We ran r2SCAN on Cs₃Cl₂Br (space group P3̄m1, no. 164) and found that its a-axis length is 5.023 angstrom, its cell parameter along the c axis is 12.31 angstrom, its calculated density is 3.392 g cm⁻³, its mean nearest-neighbor separation is 3.534 angstrom and its min. internuclear distance is 3.514 angstrom.
When Hf₄TiC₂N₃ (space group Immm, no. 71) is calculated with r2SCAN, the a-axis length is 3.203 angstrom, the lattice parameter b is 4.530 angstrom, the cell parameter along the c axis is 15.98 angstrom, the calculated density is 11.86 g cm⁻³, the mean nearest-neighbor separation is 2.241 angstrom and the min. internuclear distance is 2.205 angstrom.
When ordered NbAs₀.₂₅P₀.₇₅ (space group Pc, no. 7) is calculated with r2SCAN, the a-axis length is 9.183 angstrom, the lattice parameter b is 4.767 angstrom and the cell parameter along the c axis is 6.239 angstrom.
When Cr substituting for Zr in BaZrO3 (space group I4/mcm) (1 in 8) is calculated with PBEsol, the a-axis length is 5.860 angstrom, the cell parameter along the c axis is 8.295 angstrom, the average bond length at the dopant site (6 nearest neighbors) is 1.968 angstrom and the change in average atomic volume is -2.252 %.
When W6As11Br (space group Cm) is calculated with r2SCAN, the a-axis length is 9.317 angstrom, the lattice parameter b is 10.23 angstrom and the cell parameter along the c axis is 7.714 angstrom.
When NiCu₆Zn (space group P4/mmm, no. 123) is calculated with r2SCAN, the a-axis length is 5.076 angstrom and the cell parameter along the c axis is 3.571 angstrom.
When the Si(Sn) defect in SrSnGeO₅ (space group C2/c, no. 15) (substituted fraction x = 1/4) is calculated with r2SCAN, the a-axis length is 6.843 angstrom, the lattice parameter b is 9.183 angstrom, the cell parameter along the c axis is 7.172 angstrom, the average bond length at the dopant site (6 nearest neighbors) is 1.831 angstrom and the change in average atomic volume is -4.571 %.
When the Al(Cd) defect (site 4 of 4) in MgCd₂S₃ (space group P3m1, no. 156) (substituted fraction x = 1/12) is calculated with r2SCAN, the a-axis length is 4.112 angstrom, the cell parameter along the c axis is 19.96 angstrom, the average bond length at the dopant site (4 nearest neighbors) is 2.285 angstrom and the change in average atomic volume is -0.594 %.
We ran r2SCAN on Ga₇P₂As₂Sb₃ (space group Cm, no. 8) and found that its a-axis length is 29.45 angstrom, its lattice parameter b is 4.109 angstrom and its cell parameter along the c axis is 5.767 angstrom.
When Mn substituting for Ru in Ta3Ru (space group Pm-3n) (1 in 8) is calculated with r2SCAN, the a-axis length is 5.126 angstrom, the average bond length at the dopant site (12 nearest neighbors) is 2.840 angstrom and the change in average atomic volume is -0.522 %.
When Y2PtSi (space group Amm2) is calculated with r2SCAN, the a-axis length is 4.170 angstrom, the lattice parameter b is 3.985 angstrom, the cell parameter along the c axis is 10.75 angstrom, the calculated density is 7.454 g cm⁻³, the mean nearest-neighbor separation is 2.806 angstrom and the min. internuclear distance is 2.645 angstrom.
When Tl₂AlF₅ (space group Cmcm, no. 63) is calculated with HSE06, the a-axis length is 9.003 angstrom, the lattice parameter b is 9.008 angstrom and the cell parameter along the c axis is 7.504 angstrom. Measurements on it find a = 8.24, b = 10.06, c = 7.46 Å (diffraction, on the paper's own axes).
We ran r2SCAN on Cl substituting for O in Ra2ScPtO6 (space group Fm-3m) (1 in 24) and found that its a-axis length is 8.340 angstrom, its average bond length at the dopant site (2 nearest neighbors) is 2.334 angstrom and its change in average atomic volume is 2.887 %.
When Al₄NP₃ (space group Amm2, no. 38) is calculated with r2SCAN, the a-axis length is 3.675 angstrom, the lattice parameter b is 7.392 angstrom and the cell parameter along the c axis is 10.37 angstrom.
When the Hg(In) defect (site 1 of 2) in Cu₂ZnIn₂S₅ (space group P1, no. 1) (substituted fraction x = 1/8) is calculated with r2SCAN, the a-axis length is 3.898 angstrom, the lattice parameter b is 5.492 angstrom, the cell parameter along the c axis is 10.34 angstrom, the average bond length at the dopant site (4 nearest neighbors) is 2.549 angstrom and the change in average atomic volume is 0.127 %.
We ran r2SCAN on the In(Sn) defect in Ti₂Sn (space group Cmcm, no. 63) (substituted fraction x = 1/12) and found that its a-axis length is 3.614 angstrom, its lattice parameter b is 13.77 angstrom, its cell parameter along the c axis is 4.413 angstrom, its average bond length at the dopant site (10 nearest neighbors) is 2.926 angstrom and its change in average atomic volume is 0.034 %.
We ran r2SCAN on the In(Pb) defect (next to 6 Se) in ordered PbSe₀.₄Te₀.₆ (space group C2/m, no. 12) (substituted fraction x = 1/15) and found that its a-axis length is 7.804 angstrom, its lattice parameter b is 4.509 angstrom, its cell parameter along the c axis is 18.54 angstrom, its average bond length at the dopant site (6 nearest neighbors) is 3.037 angstrom and its change in average atomic volume is -0.992 %.
When the Al(B) defect in La₂Pd₆B (space group R3̄m, no. 166) (substituted fraction x = 1/4) is calculated with r2SCAN, the a-axis length is 5.905 angstrom, the cell parameter along the c axis is 16.00 angstrom, the average bond length at the dopant site (6 nearest neighbors) is 2.501 angstrom and the change in average atomic volume is 2.420 %.
When the Hg(Ga) defect (next to 4 As) in Ga₃Al₃P₄As₂ (space group P4̄m2, no. 115) (substituted fraction x = 1/12) is calculated with r2SCAN, the a-axis length is 3.913 angstrom, the cell parameter along the c axis is 16.74 angstrom, the average bond length at the dopant site (4 nearest neighbors) is 2.592 angstrom and the change in average atomic volume is 0.830 %.
When the W(Mo) defect (site 2 of 2) in VMo₂TaS₈ (space group Pmm2, no. 25) (substituted fraction x = 1/4) is calculated with r2SCAN+rVV10, the a-axis length is 3.217 angstrom, the lattice parameter b is 12.20 angstrom, the cell parameter along the c axis is 5.585 angstrom, the average bond length at the dopant site (6 nearest neighbors) is 2.410 angstrom and the change in average atomic volume is 0.079 %.
When the Sb(Sn) defect (site 1 of 3) in Pb₄Sn₃S₅Se₂ (space group Cm, no. 8) (substituted fraction x = 1/9) is calculated with PBEsol, the a-axis length is 7.194 angstrom, the lattice parameter b is 4.118 angstrom, the cell parameter along the c axis is 24.26 angstrom, the average bond length at the dopant site (6 nearest neighbors) is 2.841 angstrom and the change in average atomic volume is -0.131 %.
When Ga2AlSb3 (space group Cmc21) is calculated with HSE06, the a-axis length is 13.01 angstrom, the lattice parameter b is 7.508 angstrom, the cell parameter along the c axis is 7.141 angstrom, the calculated density is 5.064 g cm⁻³, the mean nearest-neighbor separation is 2.657 angstrom and the min. internuclear distance is 2.655 angstrom.
We ran r2SCAN on Ta substituting for W in Ra2ScWO6 (space group Fm-3m) (1 in 4) and found that its a-axis length is 8.297 angstrom, its average bond length at the dopant site (6 nearest neighbors) is 2.014 angstrom and its change in average atomic volume is 0.464 %.
We ran HSE06 on Cs2TlVSe4 (space group I-42m) and found that its a-axis length is 8.663 angstrom, its cell parameter along the c axis is 7.828 angstrom, its calculated density is 4.731 g cm⁻³, its mean nearest-neighbor separation is 2.706 angstrom and its min. internuclear distance is 2.273 angstrom.
When a sheet of Bi2Sb4S4Te5 is calculated with PBEsol, the a-axis length is 4.112 angstrom, the lattice parameter b is 10.89 angstrom and the geometric thickness (center to center of the outermost atoms) is 7.289 angstrom.
When MnFe (space group P6̄m2, no. 187) is calculated with r2SCAN, the a-axis length is 2.447 angstrom and the cell parameter along the c axis is 3.897 angstrom.
We ran r2SCAN on the As(Te) defect in Bi₂O₂Te (space group I4/mmm, no. 139) (substituted fraction x = 1/5) and found that its a-axis length is 3.958 angstrom, its cell parameter along the c axis is 12.89 angstrom, its average bond length at the dopant site (22 nearest neighbors) is 3.718 angstrom and its change in average atomic volume is -0.750 %.
We ran r2SCAN on the Fe(Si) defect in Cu₂SiS₃ (space group Cmc2₁, no. 36) (substituted fraction x = 1/6) and found that its a-axis length is 10.90 angstrom, its lattice parameter b is 6.354 angstrom, its cell parameter along the c axis is 6.081 angstrom, its average bond length at the dopant site (4 nearest neighbors) is 2.258 angstrom and its change in average atomic volume is 0.558 %.
When the Ag(Pb) defect in a sheet of PbI₂ (substituted fraction x = 1/12) is calculated with r2SCAN, the a-axis length is 4.594 angstrom, the geometric thickness (center to center of the outermost atoms) is 3.758 angstrom, the average bond length at the dopant site (6 nearest neighbors) is 3.005 angstrom and the per-atom area change ΔA/A0 is -1.393 %.
We ran r2SCAN on the Pb(Ga) defect (site 1 of 4) in Ga₆P₅Sb (space group Cm, no. 8) (substituted fraction x = 1/18) and found that its a-axis length is 6.843 angstrom, its lattice parameter b is 11.83 angstrom, its cell parameter along the c axis is 6.906 angstrom, its average bond length at the dopant site (4 nearest neighbors) is 2.676 angstrom and its change in average atomic volume is 1.992 %.
We ran r2SCAN on Pt₂Pd₇ (space group P6̄2m, no. 189) and found that its a-axis length is 7.651 angstrom and its cell parameter along the c axis is 2.695 angstrom.
When La₃PdGa₃Ge₂ (space group P6̄2m, no. 189) is calculated with r2SCAN, the a-axis length is 7.332 angstrom and the cell parameter along the c axis is 4.406 angstrom.